Ba2BiH (P4/nmm)
functional: r²SCAN
V/N: 33.3 Å3/atom

GeH3F2NOS (P-1), at 0.5 GPa
functional: r2SCAN+D3(BJ)
V/N: 12.9 Å3/atom

B2Al2NP3 (P3m1), -1% axial strain in the [11-20] direction
functional: GGA-PBEsol
V/N: 13.2 Å3/atom

GeSiC (P-3m1)
functional: GFN1-xTB (tight binding)
V/N: 16.1 Å3/atom

C25H23NS (C2)
functional: rVV10
V/N: 9.3 Å3/atom

Sr3LaAg4 (R-3m)
functional: r²SCAN
V/N: 29.0 Å3/atom

C4H8N2O3 (P21), under an applied pressure of 3 GPa
functional: rVV10
V/N: 7.2 Å3/atom
experimental value: C4H8N2O3 (P21) at ambient pressure: volume 8.03 Å³/atom (90 K, diffraction)

ZrMn2P2 (I4/mmm)
functional: r²SCAN
V/N: 13.1 Å3/atom